Simulation summary

Experimentally, unstrained CuGeO3 (orthorhombic, Pmma) has a highest zone-centre phonon of 880 cm⁻¹ (powder, 300 K, FT-Raman spectroscopy). MACE-MPA-0+D3(BJ) (machine-learned potential) predicts that orthorhombic CuGeO3 (under biaxial strain of +1% in the (001) plane) (remark: not the ground state; without LO-TO splitting) has a maximum zone-center phonon frequency (no LO-TO splitting) of 709 cm^-1.
r2SCAN+rVV10 gives monoclinic Pb2ZnO2Cl2 (C2/m) an atomic volume of 19.7 Å^3/atom.
HSE06 gives monoclinic Li2HgSiS3Te (Cm) an E_form of -0.85 eV per atom.
HSE06+D3(BJ) predicts that trigonal ordered PdSe0.75S1.25 (P3m1) has an incompressibility of 82 GPa.
PBEsol+D3(BJ) gives rhombohedral potassium silver chloride (KAgCl2) (R-3m) (lattice fixed to that of KAuCl2) (remark: doubtful: it relaxed to a cell whose proportions differ from the given one's by over 8%) a theoretical E_g (direct) of 4.102 eV.
PET-OMAD-S (machine-learned potential) gives monoclinic Na2Cd2SSe2 (C2/m) an incompressibility of 24 GPa.
r2SCAN predicts that MgCd2Hg2Te5 (Imm2) (remark: without LO-TO splitting) has a maximum zone-center phonon frequency (no LO-TO splitting) of 263 cm^-1.
PET-OMat-S (machine-learned potential) predicts that rhombohedral cobalt tungsten fluoride (CoWF6) (R-3) (remark: without LO-TO splitting) has a maximum zone-center phonon frequency (no LO-TO splitting) of 605 cm^-1.
PET-MAD-S 1.6 (machine-learned potential) gives trigonal ordered Sn0.125Si0.875 (P3m1) (+3.6% equibiaxial strain in (0001), other strain components zero) an E_strain of 31.83 meV atom⁻¹ and an average in-plane stress (tensile positive) of 6.050 GPa.
PET-OMAD-S (machine-learned potential) predicts that trigonal lanthanum indium aluminum germanide (LaInAlGe2) (P3m1) has an elastic modulus C44 of 37.02 GPa, a VRH Poisson's ratio of 0.316, an isotropic aggregate V_P of 4.057 km/s, a polycrystalline transverse sound velocity of 2.106 km/s and an elastic Debye temperature θ_D of 244.2 K.
r2SCAN-L gives tetragonal intermetallic Hf5Pt3 (P-4m2) (lattice fixed to that of Ti5Pt3) (remark: doubtful) a DOS near E_F (about ±0.2 eV) of 0.576 states/eV per atom.
MACE-MPA-0 (machine-learned potential) predicts that monoclinic intermetallic TiRhCu (C2/c) has an arithmetic mean of the Voigt and Reuss shear moduli of 43.31 GPa, a Hill-averaged Young's modulus of 119.8 GPa, a VRH Poisson's ratio of 0.384, an isotropic aggregate V_P of 5.226 km/s, a polycrystalline transverse sound velocity of 2.271 km/s and an elastic Debye temperature θ_D of 315.9 K.
PBEsol+SOC gives cubic intermetallic Sc2IrZn (Fm-3m) a DOS near E_F (about ±0.2 eV) of 0.568 states/eV per atom.
HSE06 predicts that trigonal Al6P3As2Sb (P3m1) has a theoretical E_g (direct) of 1.139 eV and a directionally averaged hole effective mass (harmonic mean) of 0.284 m0.
rVV10 gives hexagonal SnZnSeTe (P63mc) an E_form of -0.34 eV per atom.
HISS+SOC gives monoclinic intermetallic HfZrCo2Zn (C2) a theoretical bandgap of 0.00 eV.
r2SCAN gives monoclinic cesium lithium zinc sulfide (CsLiZnS2) (C2/c) a low-frequency dielectric constant of 9.1.
SOGGA predicts that rhombohedral potassium lanthanum sulfide (KLaS2) (R-3m) has a lowest optical phonon frequency at Γ (imaginary shown as negative) of 96.74 cm^-1.
SevenNet-0 (machine-learned potential) gives tetragonal intermetallic HfZrMoZn (P4mm) (remark: without LO-TO splitting) a maximum zone-center phonon frequency (no LO-TO splitting) of 168 cm^-1.
HSE06 gives tetragonal AlB2N3 (I-4m2) (under biaxial strain of +0.75% in the (110) plane) a theoretical E_g (direct) of 5.021 eV.
r2SCAN predicts that triclinic Zn2GeSiSb3As (P1) has an atomic volume of 26.4 Å^3/atom.
HSE06 gives monoclinic niobium tungsten titanium carbide (Nb2WTiC4) (Cm) an E_form of -0.19 eV per atom.
r2SCAN gives monoclinic B4NP2As (Cm) a lowest optical phonon frequency at Γ (imaginary shown as negative) of 95.51 cm^-1.
PBE0 predicts that monoclinic CsRbK2Au2Sb2 (Pm) has a theoretical E_g (direct) of 2.297 eV.
r2SCAN+D3(BJ)-ATM gives monoclinic AgGaSe2O8 (C2/m) a theoretical E_g (direct) of 1.902 eV.
HSE12 gives tetragonal yttrium gallium oxide (Y4Ga2O) (I4/mmm) an atomic volume of 23.1 Å^3/atom.
HSE06 predicts that Li2ScO6Cl (R-3) has a theoretical E_g (direct) of 4.060 eV.
DD-PBE0 predicts that monoclinic cesium gallium selenide (CsGaSe2) (C2) has a theoretical bandgap of 4.30 eV.
HSE06 predicts that trigonal lanthanum yttrium oxide (La4Y2O9) (P3m1) has a theoretical bandgap of 5.41 eV.
r2SCAN predicts that cubic strontium aluminum iron oxide (Sr6AlFeO2) (Fm-3m) (uniaxial ε_[111] = -1.5%, ε_⊥ = 0) has a theoretical bandgap of 0.00 eV.
PBEsol predicts that hexagonal Li6AsBi (P-6m2) has a lowest optical phonon frequency at Γ (imaginary shown as negative) of 58.80 cm^-1.
Experimentally, unstrained CoGe2 (phase not stated) has a band gap of 0 eV (metallic, no gap). r2SCAN gives orthorhombic cobalt germanide (CoGe2) (Cmce) (under biaxial strain of +3% in the (100) plane) a theoretical bandgap of 0.00 eV.